DFT results

formula  space group  functional  remark  result  observed
Ni3(BO3)2  Pnnm  HSE06 hybrid DFT  -  site magnetic moment (max.) 1.73 μB; spontaneous magnetization 0.00 T; energy by which FM order is favored over the best competing order -4 meV per magnetic atom  -
orthorhombic LuHf3Rh2  Fmm2  r2SCAN meta-GGA  the magnetic order is undecided  net magnetization 0.12 Bohr magnetons per atom  -
NiMnV2O6  P1  r2SCAN+U  -  E_f -2.15 eV per atom  -
monoclinic KBiP2S6  P21  G0W0 with spin-orbit coupling  -  calculated VBM–CBM gap 2.78 eV  band gap 2.3 eV (powder, 295 K, UV-vis diffuse reflectance)